DFT-LDA predicts that Sc2S3 [R-3c] has a volume of 19.9 Å^3/atom. hybrid DFT (HSE06) gives Ta5TiCN5 [P3m1] a volume of 10.6 Å^3/atom. DFT-LDA predicts that YAgOSe [R-3m] has a volume of 17.6 Å^3/atom. BEEF-vdW gives ScAgCuCd [F-43m] a volume of 18.5 Å^3/atom. r2SCAN+D3(BJ)-ATM predicts that Ta5Si [R-3m] has a volume of 17.5 Å^3/atom. hybrid DFT (HSE06) gives ordered VNi2Al1.5Ga1.5 [I4/mmm] a volume of 12.5 Å^3/atom. DFT (r2SCAN) gives Nb6Cu3Ag [Amm2] (-2.25% biaxial strain in the (010) plane) a volume of 15.8 Å^3/atom. HISS gives SnGe4Pb [Imm2] (at 3 GPa) a volume of 25.8 Å^3/atom. DFT (PBEsol) gives zinc blende cobalt mononitride (at 3 GPa) a volume of 9.1 Å^3/atom. DFT (r2SCAN) gives ZrPtSn [F-43m] (-3% uniaxial strain along [001]) a volume of 21.4 Å^3/atom. SevenNet-0 (machine-learned potential) gives RbIF2 [C2/m] a volume of 29.5 Å^3/atom. DFT-LDA gives ordered Al0.25In0.25Ga0.5P0.75As0.25 [Cm] a volume of 21.5 Å^3/atom. MACE-MPA-0 (machine-learned potential) gives TiNbW2N4 [Pmm2] a volume of 10.0 Å^3/atom. vdW-DF3-opt2 predicts that BaNa2Mg [Fm-3m] has a volume of 36.6 Å^3/atom. BLYP gives ordered Al0.75In0.25As [P-43m] (at 6 GPa) a volume of 23.8 Å^3/atom. DFT (r2SCAN) gives cadmium(II) selenide (CdSe) [R3m] a volume of 28.9 Å^3/atom. In experiments on CdSe (P63mc), the volume is 28.05 Å³/atom (diffraction).